Within GGA-PBEsol, PbSiGe2 (space group P-4m2) (uniaxially strained by +2.4% along [100]) is found to have a volume of 26 Å³/atom.

Within GGA-PBE, monoclinic BaBiO3 (space group C2/m) is found to have a volume of 17 Å³/atom. When it is measured, the volume is 16.42 Å³/atom (diffraction).

Within PET-MAD-S 1.6 (machine-learned potential), indium monophosphide (InP) (space group P63/mmc) is found to have a volume of 21 Å³/atom. Measurements on InP (F-43m) find a volume of 25.03 Å³/atom (diffraction).

GaAlN2 (space group R-3m) (-2% biaxial strain in the (0001) plane) was studied in revPBE+D3, where its volume equals 9 Å³/atom.

MgZrO3 (space group C2/m) was studied in SevenNet-0 (machine-learned potential), where its volume equals 13 Å³/atom.

Within SevenNet-0 (machine-learned potential), SrNi2As2 (space group I4/mmm) is found to have a volume of 18 Å³/atom.

Within PET-OMat-S (machine-learned potential), EuZnSiSe4 (space group Ama2) ((010)-plane biaxial strain: -0.5%) is found to have a volume of 26 Å³/atom.

Within PET-MAD-S 1.6 (machine-learned potential), InGaP2 (space group P-4m2) is found to have a volume of 23 Å³/atom.

Within SevenNet-l3i5 (machine-learned potential), Ba2LaNbO6 (space group Fm-3m) is found to have a volume of 17 Å³/atom. When Ba2LaNbO6 (C2/m) is measured, the volume is 16.10 Å³/atom (diffraction).

Within r²SCAN, LuGaO3 (space group P63cm) is found to have a volume of 12 Å³/atom.

titanium(IV) oxide (TiO2) (space group P6422) was studied in GFN1-xTB (tight binding), where its volume equals 17 Å³/atom. In the lab, TiO2 (P42/mnm) shows a volume of 10.38 Å³/atom (diffraction).

Within PET-OMat-S (machine-learned potential), MnFePtNi5 (space group P4/mmm) ((100)-plane biaxial strain: -2%) is found to have a volume of 12 Å³/atom.

MnFe2Pd4Ni5 (space group Pmmm) was studied in GGA-PBEsol, where its volume equals 12 Å³/atom.

AuTe2I (space group Pmma) ((001)-plane biaxial strain: -2.4%) was studied in GGA-PBEsol, where its volume equals 29 Å³/atom. In experiments on unstrained AuTe2I (Pmma), the volume is 30.24 Å³/atom (diffraction).

Within GGA-PBE, HfNbGe2O8 (space group P-4m2) (at 1.5 GPa) is found to have a volume of 11 Å³/atom.

Ag2LiScCl6 (space group Fm-3m) (at p = 6 GPa) was studied in GGA-PBE, where its volume equals 21 Å³/atom.